DFT results

formula, space group, system, method, remark, ΔHf [eV atom⁻¹], lab value
Bi2SSeTe, R3m, "sheet, 1 layer", RPBE+D3, -, -0.31, -
Na3LiH4, Pm-3m, -, r²SCAN+D3(BJ)-ATM, -, -0.32, -
orthorhombic Al5PAs4, #44, -, GGA-PBE, -, -0.51, -
Si4SnGe3, P21/m, -, PET-MAD-S 1.6 (machine-learned potential), -, 0.06, -
orthorhombic Ag2SnTe3, #44, -, SevenNet-0 (machine-learned potential), -, -0.16, -
orthorhombic CoPtRhCuAl8, #65, -, SCAN, doubtful: it includes the strain energy of another functional's geometry, -0.55, -
W2TaMoSe8, -, two-dimensional structure, GGA-PBEsol, -, -0.65, -
monoclinic NbWSe4, #8, "two-dimensional structure, 1 layer", vdW-DF-cx, doubtful: it includes the strain energy of another functional's geometry, -0.63, -
rock-salt ScN, Fm-3m, -, GGA-PBE, doubtful: it includes the strain energy of another functional's geometry, -1.95, formation enthalpy = -75 kcal/mol (298 K)
PrHg2, P6/mmm, -, PET-OMat-S (machine-learned potential), not the ground state; doubtful: it relaxed to a cell whose proportions differ from the given one's by over 8%, -0.45, -
hexagonal Hf12CoAgBi4, #189, -, MACE-MPA-0 (machine-learned potential), -, -0.17, -
monoclinic Y3GaSc6N10, #6, -, GGA-PBEsol, -, -1.76, -
FeB-type TiSi, #62, -, DFT-LDA, doubtful: it includes the strain energy of another functional's geometry, -0.84, formation enthalpy = -143 kJ/mol (mass spectrometry)
orthorhombic Zr2TaNbN4, #25, -, LAK, doubtful: it includes the strain energy of another functional's geometry, -1.44, -
pyrite-type CuS2, -, -, GGA-PBEsol, -, -0.20, -
monoclinic GaTe, C2/m, "sheet, 1 layer", SevenNet-0+D3(BJ) (machine-learned potential), -, -0.24, -